Computed values

Crystal & Symmetry & Case & Method & Remark & Result & experiment \\
\hline
Y2Fe2CGe2 & C2/m, #12 & - & r2SCAN+rVV10 & - & mean density of states in a window of roughly ±0.2 eV centred on EF 0.491 states/eV per atom & - \\
Hf2SnS5Se & P3m1, #156 & - & r2SCAN+D3(BJ) & - & energy at which optical absorption first reaches 10 per micrometre 2.179 eV; reflectance R at λ = 589 nm 33.57 %; n at 589 nm 3.725; n at 193 nm 2.447; Im(ñ) at 193 nm 1.769 & - \\
Ag5Si & Amm2 & +2% uniaxial strain along [100] & DFT-LDA & - & mean density of states in a window of roughly ±0.2 eV centred on EF 0.309 states/eV per atom & - \\
TbTeF & P4/nmm, #129 & - & DFT (PBEsol) & - & mean density of states in a window of roughly ±0.2 eV centred on EF 2.462 states/eV per atom; degree of spin polarisation around EF -93.79 %; maximum spin magnetic moment on a single atom 5.708 μB & - \\
C4H15B11Br6Si & P-1, #2 & - & r2SCAN+D3(BJ) & doubtful: the cell isn't fully relaxed & conduction-band effective mass 1.03 m0 & - \\
BaPt2Si (barium platinum silicide) & P6_3/mmc, #194 & - & hybrid DFT (HSE06) & - & V/N 22.8 Å^3/atom & - \\
L12 TiPd3 & - & under uniaxial strain of -3.6% in the [111] direction & DFT (r2SCAN) & - & a 3.879 angstrom; density 10.46 g/cm³; mean nearest-neighbour distance 2.700 angstrom; shortest bond length from Ti to its first coordination sphere 2.700 angstrom; distance from Ti to its farthest first-shell neighbor 2.785 angstrom; mean lateral strain ε_lat 1.040 % & unstrained TiPd3 (Pm-3m): a = 3.82 Å (diffraction) \\
intermetallic TaNi7 & Fm-3m, #225 & under uniaxial strain of -3% in the [110] direction & EAM (force field) & - & V/N 11.3 Å^3/atom & - \\
Ba4Ca2SnGeTe8 & C2/m, #12 & applied [001]–[010] shear of +4.5% & hybrid DFT (HSE06) & - & calculated bandgap 2.02 eV & - \\
Cu2Au2Sn & P3m1 & - & PET-MAD-S 1.6 (machine-learned potential) & - & stiffness matrix element C11 120.0 GPa; stiffness matrix element C12 114.3 GPa; stiffness matrix element C13 76.65 GPa; stiffness matrix element C33 180.9 GPa; stiffness matrix element C44 20.64 GPa & - \\
intermetallic PdNi6Sn4 & P3m1, #156 & - & DFT (r2SCAN) & - & density 9.382 g/cm³; mean nearest-neighbour distance 2.512 angstrom; a 4.269 angstrom; c 10.47 angstrom; d_avg (Sn site to first-shell neighbours) 2.679 angstrom & - \\
ZrSnS4 (zirconium tin sulfide) & P-4m2, #115 & - & hybrid DFT (HSE06) & - & calculated bandgap 1.78 eV & - \\